Computed values

| Crystal | Space group | Case | Method | Remark | Result | measured |
|---|---|---|---|---|---|---|
| BiHfSbZr | P-3m1 | - | LDA | - | computed band gap 0.0 eV | - |
| ordered Ba3Al1.5In0.5O6 | Amm2 | - | MACE-MPA-0 (machine-learned potential) | - | volume per atom 16 Å3/atom | - |
| Al3Ru2 | I4/mmm | manganese at the aluminum position (MnAl) (next to 6 Al and 8 Ru), 1 in 15 | AM05 | doubtful: it includes the strain energy of another functional's geometry | substitution energy 1.3 eV | - |
| CdZn5SeTe5 | P3m1 | Sb substituting for Se, 1 in 4 | GGA-PBEsol | - | substitution energy 2.1 eV | - |
| Br6Li2MnTl | P-1 | neutral missing bromine atom (VBr) (site 2 of 3), 30-atom cell, from the pure elements | WC | doubtful: it includes the strain energy of another functional's geometry | ΔEf 1.2 eV | - |
| Ga2Sc5Si | Fmmm | neutral scandium-on-gallium antisite (ScGa), 32-atom cell | HSE | - | electronic density of states near the Fermi level (within about 0.4 eV) 0.685 states/eV per atom | - |
| LiCaCoH6 | - | (110) film, about 9 Å thick, with Br for the outermost H | r²SCAN | doubtful | near-EF spin polarization 44.84 %; maximum local spin moment 0.784 μ_B | - |
| stishovite (silicon dioxide) | P42/mnm | - | HSE06@PBE | - | computed band gap 7.5 eV | optical gap 8.75 eV (single crystal, 290 K, optical absorption threshold) |
| Ag4CoSc5 | P4/mmm | (110) face, 4.6 Å film | BEEF-vdW | - | E_vac − EF 3.6 eV | - |
| Cu2O5Y2 | C2/m | (010) face, 3.9 Å film | r²SCAN+rVV10+SOC | - | electron affinity χ 4.5 eV | - |
| Al3AsSb2 | Pm | magnesium at the aluminum position (MgAl) (site 4 of 6), 1 in 12 | GGA-PBEsol | - | computed maximum bandgap in the neighbourhood of the Fermi energy 0.624 eV; computed HOMO-LUMO energy gap ΔEHL 0.000 eV | - |
| CoNb3 | Pm-3n | - | GGA-PBEsol | - | max. Γ phonon freq. (computed cell) 321.9 cm-1; Poisson's ratio (Hill) 0.312; aggregate compressional wave velocity VP 6.066 km s⁻¹; polycrystalline shear wave velocity 3.168 km s⁻¹; elastic-constant Debye temperature TD 420.8 K | - |
| MoN6Ti5 | I4/mmm | - | LDA | doubtful: it includes the strain energy of another functional's geometry | alloy formation enthalpy from the Pm-3m parent compounds MoN and TiN -13.46 meV atom⁻¹ | - |
| CHfNTa | R-3m | (11-20) face, 7.9 Å film | r²SCAN | - | average distance from each atom to its closest neighbor 2.135 angstrom; slab thickness d between the centres of the outermost atoms 6.389 angstrom; min. internuclear distance 2.036 angstrom | - |
| ordered Cd0.2Hg0.4Zn0.4Te | I-4m2 | (100) face, 6.7 Å film | LDA | - | electron affinity χ 3.9 eV | - |
| CaIn5Pd | P4/mmm | neutral missing indium atom (VIn) (12-fold site), 28-atom cell | rMS-RPBEl | - | electronic density of states near the Fermi level (within about 0.4 eV) 0.376 states/eV per atom | - |